Computed values

Hf1 N3 Nb2 (space group No. 10) (at 10 GPa) was studied in DFT (r2SCAN), where its longest Hf–neighbour distance in the first coordination sphere equals 2.216 Å and its ΔV/V<sub>0</sub> equals -3.028 %.

Within PBEsol+D3(BJ), S3 Sb2 (space group No. 166) (+1.5% biaxial strain in the (0001) plane) (remark: doubtful: the gap is so narrow that the bands may be crossed or inverted) is found to have a calculated minimum direct band gap of 0.069 eV. As measured, unstrained S3 Sb2 (Pnma) has a smallest direct gap of 1.72 eV (single crystal, optical absorption).

Br3 Cl1 Rb4 (space group No. 221) was studied in PET-OMAD-S (machine-learned potential), where its lowest zone-centre optic mode frequency (negative when imaginary) equals 33.25 cm-1.

O5 Ti1 W1 (space group No. 38) (+1.5% biaxial strain in the (100) plane) was studied in DFT-LDA, where its electronic density of states near the Fermi level (within about 0.2 eV) equals 0.087 states/eV per atom, its E(ε) − E(0) equals 9.117 meV per atom and its avg. in-plane stress (+ = tension) equals 7.397 GPa.

Ga1 P1 (space group No. 186) (on the lattice of InP) was studied in DFT (PBE), where its Voigt–Reuss–Hill shear modulus equals 33.11 GPa, its E<sub>Hill</sub> equals 62.52 GPa, its C<sub>11</sub> equals 64.41 GPa, its C<sub>12</sub> equals -2.58 GPa, its C<sub>13</sub> equals -5.74 GPa and its C<sub>33</sub> equals 68.03 GPa. In the lab, unstrained Ga1 P1 (F-43m) shows a shear modulus of 55.3 GPa (isotropic average of measured elastic constants) and a Young's modulus of 142 GPa.

C3 Ge2 Sn1 (space group No. 9) (Cc order) was studied in PET-MAD-S 1.6 (machine-learned potential), where its ΔH<sub>f</sub> equals 0.5 eV atom⁻¹.

Au3 Rb1 Se2 (space group No. 164) (+1.2% biaxial strain in the (0001) plane) was studied in DFT (PBEsol), where its strain component in the direction normal to (0001) equals -1.957 %.

F5 Li5 Ni2 O2 (space group No. 139) was studied in PBE+U, where its net spin moment equals 0.0 μB per atom.

Co2 Ge6 Mn3 Pt1 (space group No. 65) was studied in DFT (PBEsol), where its electronic density of states near the Fermi level (within about 0.4 eV) equals 0.555 states/eV per atom, its spin polarization near the Fermi level equals 9.42 % and its largest local spin magnetic moment μ<sub>spin</sub> equals 2.049 μB.

Within SevenNet-0 (machine-learned potential), CoNiCu2 (space group Imm2) is found to have a ΔH<sub>f</sub> of 0.1 eV atom⁻¹.

Within DFT (PBE), Ge3 Ti3 V2 (space group No. 193) (-1.6% uniaxial strain along [0001]) is found to have a volume of 15 Å³/atom.

Within DFT-LDA, B2 CoFe (space group No. 221) is found to have a net spin moment of 2.1 μB per atom. In experiments on it, the saturation moment per atom is 2.5 μB (ordered CsCl type, 298 K, atomically ordered, approximate value).

Within MACE-MPA-0 (machine-learned potential), Ag3 Na3 P2 (space group No. 47) is found to have a lowest zone-centre optic mode frequency (negative when imaginary) of -67.50 cm-1.

Within GLLB-SC, K1 O3 Rb1 Sn2 (space group No. 166) (-1% biaxial strain in the (0001) plane) is found to have a calculated minimum direct band gap of 2.178 eV.

C5 Si4 Ta1 (space group No. 160) was studied in PET-OMAD-S (machine-learned potential), where its ΔH<sub>f</sub> equals -0.1 eV atom⁻¹.

O2 Si1 (space group No. 62) was studied in DFT (PBEsol), where its volume equals 12 Å³/atom. As measured, O2 Si1 (P3221) has a volume of 12.57 Å³/atom (diffraction).

A sheet of GeSe was studied in DFT (r2SCAN), where its E<sub>vac</sub> − E<sub>VBM</sub> equals 4.3 eV.

Within DFT (r2SCAN), SnGeO4 (space group Cmmm) is found to have a lowest zone-centre optic mode frequency (negative when imaginary) of 133.0 cm-1.

Ba1 Hf1 O6 Sr1 Ti1 (space group No. 129) was studied in LAK (remark: doubtful: it includes the strain energy of another functional's geometry), where its E − E(F-43m ordering) equals 8.560 meV per atom.

Al4 P1 Sb3 (space group No. 25) was studied in PET-OMAD-S (machine-learned potential), where its volume equals 27 Å³/atom.

Mg7 Sn1 (space group No. 187) (on the lattice of Mg7Al) was studied in LAK, where its electronic density of states near the Fermi level (within about 0.2 eV) equals 0.406 states/eV per atom.

Within PBEsol+D3, Ge1 O4 Si1 (space group No. 65) (at 3 GPa) is found to have a volume of 9 Å³/atom.

Within DFT (PBEsol), Bi2 Fe2 Rb1 (space group No. 139) (spins alternating (001) planes) (remark: doubtful) is found to have a relative energy vs. the run started from ferromagnetic order of 11.42 meV per Fe atom.

LuInGa2O6 (space group P-3m1) (on the lattice of ScInGa2O6) was studied in PBE0, where its calculated VBM–CBM gap equals 4.6 eV.

Within GFN1-xTB (tight binding), C5 Si4 Sn1 (space group No. 8) (+1% uniaxial strain along [010]) (remark: doubtful) is found to have a reciprocal of the direction-averaged inverse hole effective mass of 0.809 m_e.

NbTe2 (space group P63/mmc) was studied in PBE+D3(BJ), where its out-of-plane (c-axis) ρλ product equals 42.10 10⁻¹⁶ Ω m².

Within DFT (PBEsol), Pt2 W1 (space group No. 71) (remark: without LO-TO splitting) is found to have a maximum zone-center phonon frequency (no LO-TO splitting) of 190 cm-1.

Within DFT (PBEsol), C2 Cr2 Mo1 Ti1 (space group No. 99) is found to have a crystal density of 7.073 g/cm3, an avg. NN distance r<sub>NN</sub> of 1.972 Å, a lattice parameter a of 3.021 Å, a unit-cell edge length c of 6.994 Å and a mean Mo-site bond distance (CN = 5) of 2.128 Å.

Pt1 Se6 Sn1 W1 (space group No. 156) was studied in rev-vdW-DF2, where its volume equals 23 Å³/atom.

Au1 Ga1 S1 Te1 (space group No. 160) (at 1.5 GPa) was studied in PBE+D3(BJ), where its ΔV/V<sub>0</sub> equals -2.524 %.

C2 Hf1 Si1 (space group No. 186) was studied in PW91, where its reciprocal of the direction-averaged inverse hole effective mass equals 0.411 m_e.

Ti1 V1 (space group No. 187) was studied in MACE-MPA-0 (machine-learned potential), where its lowest zone-centre optic mode frequency (negative when imaginary) equals -82.93 cm-1.